- BCFeLu [P4mm], in the ScFeBC lattice: DFT (PBEsol) net magnetization 0.35 μ_B/atom
- BaCuO5RuY [P4mm]: DFT (PBEsol) net magnetization 0.04 μ_B/atom
- Co3Fe2LiO8 [R3m]: r2SCAN meta-GGA net magnetization 0.00 μ_B/atom
- BCFe [P63mc], +1% (11-20) biaxial strain: DFT (PBEsol) net magnetization 0.90 μ_B/atom
- R-phase BiFeO3, under 10 GPa pressure: mBJ net magnetization 0.00 μ_B/atom; vs experiment: BiFeO3 (perovskite): saturation moment per atom = 0.01 μB (in a saturating field, 5 K, weak ferromagnetism of canted antiferromagnet, epitaxial film, SQUID magnetometry)
- MnSi2Sr [I4/mmm]: DFT (PBE) net magnetization 0.53 μ_B/atom
- MnTe [Fm-3m], spins alternating (001) planes: TPSS net magnetization 0.00 μ_B/atom
- Fe3Ni3Pt [R3m], -1.2% (0001) biaxial strain: DFT (PBE) net magnetization 1.45 μ_B/atom
- Co5Fe6Ni [Cmmm], +2% (100) biaxial strain: DFT (PBE) net magnetization 2.17 μ_B/atom
- Al4GeNi15 [P4/mmm]: DFT (PBE) net magnetization 0.16 μ_B/atom
- Co6Ge3Si3Ti [P-6m2], under 6 GPa pressure: DFT (PBEsol) net magnetization 0.04 μ_B/atom
- Ba2FeO6V [Pmm2]: r2SCAN meta-GGA net magnetization 0.46 μ_B/atom
- MoNiO6Pb2 [I4/m]: PBE+U net magnetization 0.00 μ_B/atom
- CoPt [Pm-3m]: WC net magnetization 1.12 μ_B/atom; vs experiment: CoPt (L1_0, P4/mmm): saturation moment per atom = 0.95 μB (sample only partially ordered, neutron diffraction)
- SrCaTiFeO6 [F-43m], on the lattice of SrCaZrFeO6: DFT (PBE) (remark: doubtful) net magnetization 0.32 μ_B/atom
- CoMnP [P-62m]: DFT (PBEsol) net magnetization 0.97 μ_B/atom; vs experiment: CoMnP (Pnma): net moment = 1.01 μB/atom (from the magnetisation)